DFT results

formula & space group & measured & functional & remark & result \\
\hline
Ba31CaTi7SiN32 & P1, no. 1 & - & r2SCANh & - & calculated density 5.63 g/cc \\
wurtzite BeO & - & - & r2SCAN+U & - & magnetic moment 0.00 μ_B/atom \\
ordered Ga0.5Al0.5P & P-4m2, no. 115 & - & HSE06 hybrid DFT & - & valence-band N_v*K* at the HSE06 level 2.1; hole mass m_h along the lowest-mass direction with the HSE06 hybrid functional 0.58 mₑ; largest eigenvalue of the HSE06 hole effective mass tensor 0.62 mₑ; min[E_VB1(k) − E_VB2(k)] for the top two valence bands near the VBM (HSE06) 0.02 eV; assured HSE06 complexity factor for holes 2.1; assured valence-band density of states effective mass at the HSE06 level 0.96 mₑ \\
cubic pyrochlore Tb2Ge2O7 & - & - & HSE06 hybrid DFT & 4f levels left out & theoretical lowest direct bandgap 5.19 eV; theoretical band gap with SOC 5.05 eV \\
Li2Ta7Se12 & P-31m & - & r2SCAN meta-GGA & - & shear modulus 51 GPa; elastic modulus (E) 123 GPa \\
Pt2FeAl & P4/mmm, no. 123 & - & r2SCAN meta-GGA & - & magnetic moment 0.00 μ_B/atom \\
SrCaHf2O6 & P42mc, no. 105 & - & r2SCAN+rVV10 & - & formation energy per atom -3.71 eV per atom \\
Li3AgZn2In2Al2S10 & P1, no. 1 & - & HSE06 hybrid DFT & - & theoretical VBM–CBM gap 2.81 eV \\
Ni3Pt7 & R-3m, no. 166 & - & r2SCAN meta-GGA & the magnetic order is undecided & magnetic moment 0.41 μ_B/atom \\
Rb2(NO2)Br & Pmc21, no. 26 & - & HSE06+D3 & - & magnetic moment 0.00 μ_B/atom \\
ScCrO3 & Pnma, no. 62 & ordered moment 2.7 μB (for Cr, at 1.5 K, by neutron diffraction, on a powder) & r2SCAN+U & - & max. atomic moment 2.36 Bohr magnetons; saturation magnetization 0.00 T; energy gain of the FM state over the most stable alternative spin configuration -14 meV per magnetic atom \\
LiSc8(NH)(NH2)3F20 & P1 & - & HSE06 hybrid DFT & - & theoretical VBM–CBM gap 4.67 eV \\
(210) Hf2ZrO6 surface & P42/mnm, no. 136 & - & r2SCAN meta-GGA & - & surface energy γ 1.59 J m⁻² \\
Hf14Os20Ga11 & I4/m, no. 87 & - & r2SCAN meta-GGA & - & magnetic moment 0.00 μ_B/atom \\
TaO(PO4) & Cmcm, no. 63 & - & r2SCAN meta-GGA & - & magnetic moment 0.00 μ_B/atom \\
BiRuO4 & P21/c, no. 14 & - & HSE06 hybrid DFT & - & theoretical lowest direct bandgap 1.45 eV; theoretical band gap with SOC 1.27 eV \\